Calculated properties

Experimentally, C6H10O6 (C2) has a volume of 9.23 Å³/atom (296 K, diffraction). When C6H10O6 (space group C2, no. 5) is calculated with rVV10, the atomic volume is 9 Å³/atom.
We ran HSE06 on ScAl2Ga2N5 (space group I-4m2) (+1% biaxial strain in the (001) plane) and found that its atomic volume is 12 Å³/atom.
When Ti6C3S2 (space group C2/m, no. 12) ((100) in-plane biaxial strain of -1%) is calculated with HSEsol, the atomic volume is 13 Å³/atom.
We ran r²SCAN on SnGe5Se12 (space group C2, no. 5) (+2% strain applied along the [100] axis) and found that its atomic volume is 31 Å³/atom.
When YSc2Te3 (space group P-3m1, no. 164) is calculated with PBEsol, the atomic volume is 26 Å³/atom.
Experimentally, unstrained Ga2O3 (C2/m) has a volume of 10.44 Å³/atom (273 K, diffraction). When alpha-Ga2O3 (space group R-3c) (+2.4% biaxial strain in the (10-10) plane) is calculated with HSE06, the atomic volume is 10 Å³/atom.
When PbCd4Se5 (space group I4/mmm) is calculated with PET-MAD-S 1.6 (machine-learned potential), the atomic volume is 24 Å³/atom.
We ran GFN1-xTB (tight binding) on SiGe (space group P-6m2, no. 187) and found that its atomic volume is 23 Å³/atom.
As measured, C10H8N2 (P21/c) at ambient pressure has a volume of 10.67 Å³/atom (100 K, diffraction). We ran r2SCAN+rVV10 on C10H8N2 (space group P2_1/c, no. 14) (under 1.5 GPa) and found that its atomic volume is 9 Å³/atom.
When AgCu2Al4 (space group R-3m) (at 6 GPa) is calculated with PET-OMAD-S (machine-learned potential), the atomic volume is 14 Å³/atom.
We ran SevenNet-0 (machine-learned potential) on Mn3AlTe6 (space group Pm, no. 6) (under 1.5 GPa) and found that its atomic volume is 27 Å³/atom.
Experiment gives TaC (Fm-3m) a volume of 11.04 Å³/atom (diffraction). When rock-salt TaC (space group Fm-3m) is calculated with LDA, the atomic volume is 11 Å³/atom.
We ran HSE06 on MoPd4 (space group I4/mmm, no. 139) and found that its atomic volume is 15 Å³/atom.
We ran HSE06 on Ag2SbOF5 (space group Imm2, no. 44) (remark: doubtful: two programs disagree under PBEsol) and found that its atomic volume is 20 Å³/atom.
When C8H6Te2 (space group P2_1/c, no. 14) (under 2 GPa) is calculated with r2SCAN+D3(BJ), the atomic volume is 12 Å³/atom.
We ran PBEsol on RbLiSe (space group P4/nmm, no. 129) (+2.4% strain applied along the [100] axis) and found that its atomic volume is 26 Å³/atom.
We ran SevenNet-0 (machine-learned potential) on BaTi2PbO6 (space group P4/mmm) and found that its atomic volume is 13 Å³/atom.
We ran r²SCAN on CaCu2Ga (space group R-3m, no. 166) and found that its atomic volume is 19 Å³/atom.
We ran r2SCAN+D3(BJ) on TaPtS2Se2 (space group P2/m) and found that its atomic volume is 21 Å³/atom.
We ran PBEsol on InGa6P4Sb3 (space group Cm, no. 8) (+1.5% strain applied along the [010] axis) and found that its atomic volume is 24 Å³/atom.
When MgGa2SnN4 (space group Pmm2) is calculated with SevenNet-l3i5 (machine-learned potential), the atomic volume is 13 Å³/atom.
When HfZrV6Ge4 (space group Amm2) (-2.4% biaxial strain in the (001) plane) is calculated with HSE06, the atomic volume is 15 Å³/atom.
When NaCaLuH6 (space group P-6, no. 174) is calculated with BEEF-vdW, the atomic volume is 11 Å³/atom.
When Ta8Si (space group I4/mmm) is calculated with MS-B86bl, the atomic volume is 17 Å³/atom.
We ran r²SCAN on Mn3Ag5 (space group P2/m, no. 10) and found that its atomic volume is 17 Å³/atom.
When MoPd7 (space group P-6m2) is calculated with MS-B86bl, the atomic volume is 15 Å³/atom.
When GeSiO4 (space group Cm, no. 8) (Cm chemical order, 75% hetero-pairs) is calculated with MACE-MPA-0 (machine-learned potential), the atomic volume is 19 Å³/atom.
We ran r2SCAN+D3(BJ) on C2HgN2Te2 (space group Cmce) and found that its atomic volume is 24 Å³/atom.
When CaLaSn4 (space group F-43m, no. 216) is calculated with HSE06, the atomic volume is 29 Å³/atom.
We ran MACE-MPA-0 (machine-learned potential) on Ge3Si (space group C2/m, no. 12) (+1.5% strain applied along the [100] axis) and found that its atomic volume is 23 Å³/atom.
We ran r²SCAN on NbPd2 (space group Immm) (+1.2% biaxial strain in the (001) plane) and found that its atomic volume is 16 Å³/atom.
We ran MACE-MPA-0 (machine-learned potential) on Cu4SiGeTe6 (space group Cm) (-1.6% biaxial strain in the (100) plane) and found that its atomic volume is 27 Å³/atom.